First-principles data

hybrid DFT (HSE06) run on Li4Sr3Si2N6 in C2/m finished: calculated lowest direct bandgap = 3.23 eV, calculated E_g^SOC = 3.21 eV
DFT (r2SCAN) run on MgZrO3 in R-3 finished: calculated lowest direct bandgap = 5.10 eV
hybrid DFT (HSE06) run on ZnSc2O4 in Fd-3m finished: calculated lowest direct bandgap = 4.88 eV
r2SCANh run on AgIn3As2Te2 in P-4m2 finished: calculated lowest direct bandgap = 0.49 eV, calculated density = 5.75 g/cm3, energy relative to competing phases = 12 meV per atom
HSEsol run on Ca5Se4S in I-4m2 finished: calculated lowest direct bandgap = 3.52 eV, calculated E_g^SOC = 3.28 eV, calculated density = 3.11 g/cm3, energy relative to competing phases = 300 meV per atom
r2SCANh run on O10Sc2Se3 in P2_1/c finished: calculated lowest direct bandgap = 5.53 eV, calculated E_g^SOC = 5.47 eV, calculated density = 3.68 g/cm3, energy relative to competing phases = -12 meV per atom
hybrid DFT (HSE06) run on MgO6Pb2U in P2_1/c finished: calculated lowest direct bandgap = 2.81 eV, calculated E_g^SOC = 2.54 eV
hybrid DFT (HSE06) run on Li2HgSnTe4 in I-42m finished: calculated lowest direct bandgap = 1.27 eV
hybrid DFT (HSE06) run on orthorhombic InS in Pnnm finished: calculated lowest direct bandgap = 2.22 eV; vs lab value: smallest direct gap = 2.58 eV (orthorhombic, single crystal, 10 K, optical absorption)
DFT (r2SCAN) run on AgCuSnTe4Zn in I-4 finished: calculated lowest direct bandgap = 0.16 eV
hybrid DFT (HSE06) run on normal spinel magnesium aluminum oxide finished: calculated lowest direct bandgap = 7.22 eV
hybrid DFT (HSE06) run on AgGeP3Si in Cm finished: calculated lowest direct bandgap = 0.39 eV
hybrid DFT (HSE06) run on Bi2SSe2 in R-3m finished: calculated lowest direct bandgap = 0.87 eV
hybrid DFT (HSE06) run on CaLa2O4 in Cmce finished: calculated lowest direct bandgap = 4.99 eV, calculated E_g^SOC = 4.80 eV, calculated density = 5.46 g/cm3, energy relative to competing phases = 171 meV per atom
hybrid DFT (HSE06) run on P4Sr3 in Fdd2 finished: calculated lowest direct bandgap = 1.75 eV, calculated E_g^SOC = 1.55 eV, calculated density = 3.53 g/cm3, energy relative to competing phases = -5 meV per atom
r2SCAN+rVV10 run on monoclinic GaTe in C2/m finished: calculated lowest direct bandgap = 1.33 eV; vs lab value: band gap = 1.65 eV (micro-photoluminescence)